- CoSi [Pnma], -0.5% uniaxial strain along [010]: OFR2 atomic volume 11.3 Å3/atom
- TlTeS [No. 1]: PET-OMat-S (machine-learned potential) atomic volume 33.1 Å3/atom
- kesterite-type CZTS: DFT-HSE06 atomic volume 20.2 Å3/atom; vs lab value: volume = 20.02 Å³/atom (293 K, diffraction)
- SrAgSCl [No. 129], +1.2% uniaxial strain along [001]: DFT-PBEsol atomic volume 22.1 Å3/atom
- K4Rb2Au4BrCl [I-4m2]: mBEEF atomic volume 33.5 Å3/atom
- Al2B2P3As [P3m1]: DFT (LDA) atomic volume 15.9 Å3/atom
- nitrogen [No. 15]: rVV10 atomic volume 19.9 Å3/atom
- HfPt4 [I4/m]: DFT-PBEsol atomic volume 15.8 Å3/atom